Calculations on Cl-site S (SCl) (site 2 of 2) in RbCl (space group R3m, No. 160) (1 in 14) with r²SCAN (remark: doubtful: two programs disagree under PBEsol) yield a largest spin moment on one atom of 0.864 μB.
With WC, we obtain for Pd-site Zn (ZnPd) in PdZrSi (space group Pnma, No. 62) (1 in 8) (remark: doubtful: it includes the strain energy of another functional's geometry) a substitution energy of 1.49 eV.
Calculations on Ge2Si2C(100) (space group Imm2, No. 44) (5.4 Å film) with r2SCAN+rVV10 (remark: doubtful: the cells may differ in a second way, such as a distortion that only some of them made, so their differences needn't come from the stated change) yield a work function of 4.82 eV.
Calculations on a nanosheet of ReSTe (space group P-1, No. 2) (2 layers) with HSE06+D3 yield an ionization potential of 5.45 eV.
Calculations on a neutral Rh vacancy in Ti2IrRhCo2Al2 (space group P-4m2) (32-atom cell) with r²SCAN yield a mean outward shift of the defect site's first shell of neighbours of -0.086 Å and a largest shift of a host atom of 0.128 Å.
With MVS, we obtain for KCdCO3F (space group P-6c2) a calculated widest gap near the Fermi level of 4.141 eV and a calculated gap between filled and empty levels of 4.141 eV. As measured, KCdCO3F (P-6m2) has an optical gap of 5.46 eV (powder, UV-vis diffuse reflectance).
With MS0, we obtain for the (0001) surface of TiZn3 (space group P63/mmc) (10.7 Å film) a density of states within about 0.2 eV of the Fermi level of 0.764 states/eV per atom.
With r2SCAN+SOC, we obtain for Cu5Ru(100) (space group C2/m, No. 12) (15.4 Å film) a density of states within about 0.2 eV of the Fermi level of 0.518 states/eV per atom.
With r²SCAN, we obtain for Ga3AlP2Sb2 (space group Pm, No. 6) a volume of 24.3 Å³ per atom.
With HSE, we obtain for AlCu4Co2 (space group Cm, No. 8) a net moment of 0.55 μB per atom.
Calculations on a nanosheet of TeSe2 (space group R-3m, No. 166) (2 layers) with HISS yield a calculated smallest direct gap of 1.341 eV.
With HSE12, we obtain for the (10-10) surface of PtAgBi2 (space group P-3m1) (7.7 Å film) (remark: doubtful: it includes the strain energy of another functional's geometry) a surface energy of 0.57 J/m².
With HSE, we obtain for Ge substituting for C (site 1 of 3) in 6H-SiC (space group P63mc) (16.7% Ge) a calculated gap between filled and empty levels of 0.000 eV.
With HSE, we obtain for RaTe(110) (space group Fm-3m, No. 225) (12.6 Å film) a calculated smallest direct gap of 2.038 eV.
With MACE-MPA-0 (machine-learned potential), we obtain for W-site Mo (MoW) (site 3 of 3) in Al2W5C3 (space group R-3m, No. 166) (1 in 20) a substitution energy of -0.29 eV.
Calculations on SnAuCu(110) (space group F-43m, No. 216) (8.6 Å film) with r²SCAN (remark: doubtful) yield a density of states within about 0.2 eV of the Fermi level of 0.335 states/eV per atom.